Simulation summary

Within BLYP, Li3NiCoMnO6 (C2) (remark: the highest of several in any direction) is found to have a LO phonon at Γ of 592 cm⁻¹.
Within optB86b-vdW, rutile FeF2 (P42/mnm) is found to have a volume of 12.1 Å³ per atom. Experimentally, FeF2 (P42/mnm) has a volume of 12.16 Å³/atom (diffraction).
half-Heusler ErPdBi was studied in r2SCAN0, where its bulk modulus equals 96 GPa.
NaSc(SeO3)2 (Pnma) was studied in LAK, where its lattice constant a equals 12.872 Å, its lattice constant b equals 5.505 Å and its lattice constant c equals 8.176 Å. In experiments on it, a = 12.807, b = 5.465, c = 8.141 Å (298 K, diffraction, on the paper's own axes).